Calculated properties

[PBE] Co₉NbTaTi (P4mm, no. 99), +2% biaxial strain in the (001) plane: density of states within about 0.4 eV of the Fermi energy = 1.243 states/eV per atom, strain energy = 9.875 meV atom⁻¹, average in-plane stress (tensile positive) = 6.513 GPa
[rSCAN] MgB₂Si₂ (Pnnm, no. 58): density of states within about 0.2 eV of the Fermi energy = 0.189 states/eV per atom
[PBEsol] PdPtCoFe (Pmmm, no. 47), on the lattice of FeCoPtNi: total magnetic moment per atom = 1.30 μB/atom
[PBEsol0] NaAgCl2 (P3m1): calculated band gap Eg = 4.22 eV
[PBEsol] ZrTiO4 (C2), on the lattice of ZrSnO4: calculated band gap Eg = 3.59 eV [measured: unstrained ZrTiO4 (alloy, Pbcn): band gap = 3.65 eV (diffuse reflectance at room temperature)]
[PBE] NbPtS2Se2 (Imm2): crystallographic density Dx = 6.510 g/cm³, ⟨dNN⟩ = 2.449 Å, unit-cell edge length a = 6.838 Å, unit cell dimension b = 7.563 Å, c-axis length = 10.06 Å, mean Nb-site bond distance (CN = 6) = 2.562 Å
[PET-MAD-S 1.6+D3(BJ) (machine-learned potential)] SnZrCs₄I₁₂ (R3̄m, no. 166), +2.25% biaxial strain in the (11-20) plane, other dimensions held: strain energy = 3.531 meV atom⁻¹, average in-plane stress (tensile positive) = 0.573 GPa
[r2SCAN] Ti₃HfO₈ (Pmmm, no. 47): E_form = -3.46 eV/atom
[SevenNet-0 (machine-learned potential)] AlGaMnTe₄, two-dimensional crystal: E_form = -0.24 eV/atom
[LDA] B2NSb (Amm2): calculated band gap Eg = 0.00 eV
[PBEsol] AgAsS₂ (R3̄, no. 148), +2% biaxial strain in the (0001) plane, other dimensions held: calculated band gap Eg = 1.14 eV [measured: unstrained AgAsS2 (phase not stated): band gap = 2.11 eV (295 K, indirect, polarization parallel to crystal axis, indirect absorption edge)]
[LDA] ScInZn₃O₆ (R3m, no. 160), on the lattice of Zn3InAlO6: conduction-band effective mass = 0.26 mₑ
[LDA] MoNb (Pm3̄m, no. 221): density of states within about 0.2 eV of the Fermi energy = 0.569 states/eV per atom, average electron speed at the Fermi level = 8.759 10⁵ m/s, ΔE relative to Cmm2 = -59.13 meV atom⁻¹
[PBEsol] Pb₂W (P6₂22, no. 180), +1% biaxial strain in the (0001) plane: out-of-plane strain ε⊥ for the (0001) orientation = -0.816 %
[PBEsol] La₂O₃ (P6/mmm, no. 191), started as P-62m: crystallographic density Dx = 4.843 g/cm³, ⟨dNN⟩ = 2.439 Å, unit-cell edge length a = 6.299 Å, c-axis length = 3.251 Å, d_min(La–any atom) = 2.439 Å [measured: La2O3 (P-3m1): density = 6.51 g/cm³ (approximate)]
[LDA] Mo₃P (I4̄2m, no. 121): density of states within about 0.4 eV of the Fermi energy = 0.712 states/eV per atom